rhombohedral NaLaSeTe (R3m) | PET-MAD-S 1.6 (machine-learned potential) | stiffness matrix element C44 17.80 GPa | Poisson's ratio (Voigt–Reuss–Hill average) 0.238 | longitudinal sound speed in the polycrystalline material 3.456 km s⁻¹ | transverse sound velocity v$_t$ of the polycrystalline aggregate 2.026 km s⁻¹ | θ$_D$ from the mean sound velocity 212.3 K
monoclinic cesium dihydrogen phosphate (P2$_1$), -1.6% biaxial strain in the (001) plane | r²SCAN | strain energy 1.526 meV/atom | mean in-plane stress (negative in compression) -1.085 GPa
NiCuIn (P3m1), at 15 GPa | GGA-PBEsol | cell parameter a 4.153 Å | unit-cell parameter c 10.25 Å | density 10.29 g cm⁻³ | mean nearest-neighbor separation 2.492 Å | shortest Cu–neighbor distance in the first coordination shell 2.510 Å | longest Cu–X distance (X = first-shell neighbor) 2.977 Å
hexagonal PbGe (lead germanide) (P6$_3$mc) | r²SCAN | volume 31.8 Å³ per atom
trigonal AgPbFeF$_6$ (silver lead iron fluoride) (P$\bar{3}$1c) | PBE+U | volume 16.6 Å³ per atom
ordered Hf$_{0.5}$Ti$_{0.5}$SeTe, freestanding sheet | GGA-PBEsol | electron work function 5.06 eV
tetragonal CrTi$_3$HfN$_5$ (chromium titanium hafnium nitride) (I4mm) | PET-OMat-S (machine-learned potential) (remark: without LO-TO splitting) | highest Γ-point phonon frequency 585 1/cm
trigonal ordered GaP$_{0.5}$As$_{0.5}$ (P3m1) | PET-OMAD-S (machine-learned potential) | enthalpy of formation -0.34 eV per atom
orthorhombic ordered Ta$_{1.5}$Nb$_{1.5}$Sb (Pmm2) | revPBE | calculated energy band gap 0.00 eV
tetragonal Ba$_2$ZrPbO$_6$ (barium zirconium lead oxide) (I4/m), -0.8% biaxial strain in the (001) plane | r²SCAN | strain energy 1.881 meV/atom | mean in-plane stress (negative in compression) -2.208 GPa
Li2NbAsO6 (R3) | GGA-PBE | enthalpy of formation -1.94 eV per atom
CaCdCl$_4$ (calcium cadmium chloride), freestanding sheet, on the lattice of CaZnCl4 | HSEsol | calculated minimum direct band gap 5.721 eV
SrSc2NbO6 (R32), at 3 GPa | GGA-PBEsol | relative volume variation -2.364 %
trigonal BaSrCaMgSi$_2$O$_8$ (P3m1) | RPBE (remark: doubtful: it includes the strain energy of another functional's geometry) | enthalpy of formation -2.73 eV per atom
Au3In2 (P-3m1) | GGA-PBEsol | calculated energy band gap 0.00 eV
tetragonal ordered AlAs$_{0.5}$Sb$_{0.5}$ (P$\bar{4}$m2), +3% biaxial strain in the (001) plane | SevenNet-l3i5 (machine-learned potential) (remark: without LO-TO splitting) | highest Γ-point phonon frequency 312 1/cm
InAgO (P4/mmm) | GGA-PBEsol | frequency of the lowest Γ-point optical mode (negative values denote imaginary frequencies) -78.80 1/cm
tetragonal copper(II) fluoride (P4$_2$/mnm), -2.4% biaxial strain in the (001) plane | MACE-MPA-0 (machine-learned potential) | volume 11.5 Å³ per atom; vs measured: unstrained CuF2 (P21/c): volume = 11.57 Å³/atom (diffraction)
cubic gold (Fm$\bar{3}$m) | LDA (remark: doubtful) | density of states N(E) averaged over approximately E$_F$ ± 0.2 eV 0.279 states/eV per atom | stiffness matrix element C11 217.0 GPa | stiffness matrix element C12 189.0 GPa | Poisson's ratio (Voigt–Reuss–Hill average) 0.438 | longitudinal sound speed in the polycrystalline material 3.428 km s⁻¹; vs measured: C11 = 194 GPa (single crystal), C12 = 164.5 GPa (single crystal), Poisson's ratio = 0.42, longitudinal speed of sound = 3.24 km/s (approximate)
fcc indium | RPBE | volume 28.5 Å³ per atom; vs measured: In (I4/mmm): volume = 25.49 Å³/atom (diffraction)
SiS2 (I-42d), on the lattice of GeS2 | GW (G₀W₀@PBE) | calculated energy band gap 4.77 eV
tetragonal WTiGe$_2$Si$_2$ (P4mm) | MACE-MPA-0 (machine-learned potential) | bulk modulus 140 GPa
orthorhombic gallium vanadate (Cmmm) | PW91 | CBM effective mass 0.70 mₑ
Hf2NbTiO8 (P-42m), +1.5% biaxial strain in the (001) plane, other dimensions held | SevenNet-0 (machine-learned potential) | strain energy 6.769 meV/atom | mean in-plane stress (negative in compression) 6.471 GPa